formula, symmetry, case, method, result, expt.
rhombohedral ordered KNa1.5Li0.5Sb, R3m, -, r²SCAN with spin-orbit coupling, r2SCAN spin splitting at the conduction band minimum 0.000 meV; VBM spin splitting (r2SCAN) 0.000 meV; ΔSO (r2SCAN+SOC) 0.547 eV; r²SCAN linear spin-splitting constant α_CBM 0.01 eV Å; VBM k-linear spin-splitting strength (r2SCAN+SOC) 0.00 eV Å, -
trigonal CaMg2PdAg2, P-3m1, -, PBEsol, E_f -0.35 eV atom⁻¹, -
cubic Cu2S, Fm-3m, -, "a learned potential, Reuss's bound at 300 K, on a structure that the potential relaxed and DFT didn't", "KR (300 K, MLIP) 94 GPa", -
monoclinic RbCl5, Cm, -, r²SCAN+rVV10, lowest Γ-point optical vibrational wavenumber 19 cm^-1; max. Gamma-point phonon frequency (incl. LO/TO splitting) 469 cm^-1, -
hexagonal BaCdSn, P-62m, -, r2SCAN, calculated bandgap energy 0.00 eV, -
tetragonal YSbTe4, P4/nmm, "wavelength: 850, thickness: 10", "r²SCAN, from the optical spectrum", intraband plasma energy ħω_p 7.13 eV, -
Zn2PCl, Pna21, -, DD-r²SCANH with spin-orbit coupling, calculated bandgap energy 3.64 eV, -
rhombohedral NaSn2Sb2, R-3m, -, linear response in PBEsol, electron-phonon coupling parameter λel-ph 0.77, -
monoclinic AgO, P2/m, -, r2SCAN, V/N 13.8 Å3/atom, AgO (C2/c): volume = 13.33 Å³/atom (diffraction)
orthorhombic AlOI, Pmmn, -, r²SCAN+D4, lowest Γ-point optical vibrational wavenumber 51 cm^-1; max. Gamma-point phonon frequency (incl. LO/TO splitting) 717 cm^-1, -
trigonal CaCd2Sb2, P-3m1, -, HSE06, calculated lowest direct bandgap 0.82 eV, -
rhombohedral In2Se3, R3m, -, HSE06 with spin-orbit coupling, HSE06+SOC band gap indirectness (E_dir − Eg) 0.13 eV; valley splitting Δv of the valence band edge at the HSE06 level 15 meV, -
LiAlTiO4, P4122, -, r2SCAN, calculated lowest direct bandgap 3.49 eV, -
tetragonal BaIr2BP, I4mm, -, r2SCAN, V/N 18.7 Å3/atom, -
hexagonal Ac3RuIr2Sn3, P-62m, -, BEEF-vdW, net magnetic moment μ 0.00 μB/atom, -
hexagonal Ba2PtH4, P-6m2, -, r²SCAN+rVV10, D_calc 5.76 g/cc; energy relative to competing phases 240 meV per atom; cohesive energy (E_coh) 3.30 eV atom⁻¹, -
Cu3Au-type ScIr3, -, -, r2SCAN, V/N 15.0 Å3/atom, -
In2SnGeSe2, R3m, -, r²SCAN+rVV10, net magnetic moment μ 0.00 μB/atom, -
hexagonal CaIr3B4, P63/m, -, PBEsol, D_calc 12.56 g/cc; DOS at EF 0.26 per eV per atom, -
orthorhombic AgCdVO4, Cmcm, -, r2SCAN, D_calc 5.62 g/cc; cohesive energy (E_coh) 4.52 eV atom⁻¹, -
half-Heusler LuNiSb, F-43m, -, r2SCAN, net magnetic moment μ 0.00 μB/atom, -
orthorhombic NaLiPd, Pnma, -, r2SCAN, photon-energy span of the hyperbolic band 0.00 eV; metric chroma (C*) 8; perceptual lightness L* 78; redness (a*) 4; colour coordinate b* 7; lowest plasma energy ħω_p over all polarisations 1.91 eV, -
cubic Pt2Ga, Fm-3m, -, r2SCAN, "phonon-limited resistivity at 300 K along the most conductive direction (r2SCAN) 4.00 μΩ·cm; ratio of the largest to the smallest principal resistivity calculated with r2SCAN 1; r2SCAN electron-phonon resistivity at 77 K in the Ziman approximation 0.80 μΩ·cm; temperature coefficient of resistivity (TCR) due to electron-phonon scattering at 300 K, calculated with r2SCAN 0.35 % per K; Drude scattering time τ at 300 K 23.3 fs; unscreened plasma frequency ωp from the r²SCAN functional 7.24 eV", -
tetragonal NaAsF6, I4/m, -, r2SCAN, calculated bandgap energy 6.41 eV, -